First-principles data

Within DD-RSH-CAM+SOC, W2MoS3Se3 in Cm is found to have a calculated minimum direct band gap of 1.853 eV.

Within r2SCAN, Pb3SnSe3Te in R3m (ε_biax = -2% in the (0001) plane) is found to have an a of 4.314 angstrom, a c of 44.43 angstrom, a crystallographic density Dx of 7.684 g cm⁻³, an avg. NN distance rNN of 3.007 angstrom and a perpendicular strain ε⊥ along the (0001) normal of 2.637 %.

α-MgCl2 in R-3m was studied in r2SCAN+D3(BJ) (remark: without LO-TO splitting), where its maximum zone-center phonon frequency (no LO-TO splitting) equals 351 cm⁻¹.

RuTiAl in I4mm was studied in SevenNet-l3i5 (machine-learned potential) (remark: without LO-TO splitting), where its maximum zone-center phonon frequency (no LO-TO splitting) equals 323 cm⁻¹.

Y2PtNi in P4/mmm was studied in r2SCAN+rVV10, where its V/N equals 19.9 Å³/atom.

ScInN2 in I4_1/amd was studied in PET-MAD-S 1.6+D3(BJ) (machine-learned potential), where its lowest ω_opt(Γ) (< 0 if imaginary) equals 152.2 cm⁻¹.

Within r2SCAN, SrIn2 in P4/nmm (remark: doubtful) is found to have a polarization-averaged intraband plasma energy of 3.153 eV, a ħω_p,ab of 3.812 eV, a ħω_p,c of 0.875 eV and an orientation-averaged ρλ product of 39.84 10⁻¹⁶ Ω m².

Within r2SCAN, Cs2AgI in R3m is found to have a lowest ω_opt(Γ) (< 0 if imaginary) of 39.30 cm⁻¹.

Within HSE06+D3(BJ), Mg2V2IBr7 in Cm (remark: not the ground state) is found to have a formation enthalpy of -1.71 eV atom⁻¹.

Experiment gives unstrained Zn2SiO4 (willemite, R-3) a band gap of 5.4 eV. Zn2SiO4 in I-42m (+1% uniaxial strain along [001]) was studied in HSE06, where its calculated minimum direct band gap equals 5.162 eV.

Within HSE12s, Sr3CaF8 in I4/mmm is found to have a calculated energy gap of 9.64 eV.

Within rSCAN, TiCoSi in P-62m (+2.4% uniaxial strain along [11-20]) is found to have a density of states within about 0.2 eV of the Fermi energy of 0.715 states/eV per atom.

Mo3WO12 in P1 was studied in r2SCAN, where its compression modulus equals 39 GPa.

Fe5Ge in P-3m1 was studied in PBEsol, where its compression modulus equals 208 GPa.

CdMg2S3 in I-4m2 was studied in PET-OMAD-S (machine-learned potential), where its compression modulus equals 57 GPa.

PtPdCu6 in P4/mmm was studied in PBEsol (remark: without LO-TO splitting), where its maximum zone-center phonon frequency (no LO-TO splitting) equals 246 cm⁻¹.

Experimentally, TaPd2 (Immm) has a volume of 15.36 Å³/atom (diffraction). TaPd2 in Immm was studied in r2SCAN+SOC, where its V/N equals 15.5 Å³/atom.

In the lab, AgGaTe2 (I-42d) shows a band gap of 1.15 eV. AgGaTe2 (silver gallium ditelluride) in I-42d was studied in HSE06, where its calculated minimum direct band gap equals 1.194 eV.

When unstrained Ti (P63/mmc) is measured, the volume is 17.66 Å³/atom (diffraction). Within optB86b-vdW, α-Ti in P63/mmc (+1.5% biaxial strain in the (10-10) plane) is found to have a V/N of 17.2 Å³/atom.

InPd2Ga in Cmcm was studied in HSEsol, where its V/N equals 15.6 Å³/atom.

Within evGW0@r2SCAN, IrSF in P3m1 is found to have a calculated minimum direct band gap of 3.244 eV.

LiZrPdGa in I-4m2 was studied in GW (G0W0 from PBEsol), where its calculated energy gap equals 1.11 eV.

Within PBEsol, ScGaN2 in P3m1 (uniaxially strained by -1.5% along [1-100]) is found to have a total energy per atom referenced to zero strain of 1.662 meV/atom and a σ_uniaxial (tensile > 0) of -2.615 GPa.

Within GAM, HfZrNi4B4 in Cmmm is found to have a V/N of 10.0 Å³/atom.

CaCo2SiSb in I4mm was studied in HSE06 (remark: without LO-TO splitting), where its maximum zone-center phonon frequency (no LO-TO splitting) equals 387 cm⁻¹.

Within HSE06, MoPd2Zn in I4/mmm is found to have a calculated energy gap of 0.00 eV.

In3P2As in C2/m was studied in PBEsol (remark: doubtful), where its me* equals 0.04 mₑ.

WVS2Se2 in P3m1 was studied in rVV10, where its total magnetic moment per atom equals 0.15 μ_B/atom.

Sn5GeSi2C2 in Cm was studied in r2SCAN, where its formation enthalpy equals 0.50 eV atom⁻¹.

Within PBEsol, InGaGe2O7 in Imma is found to have a θD^el of 495.3 K.

Within rVV10, BeHF in I212121 (-3% biaxial strain in the (100) plane, other dimensions held) is found to have a calculated energy gap of 6.57 eV.

Nb2TiMo in F-43m was studied in LDA, where its V/N equals 16.1 Å³/atom.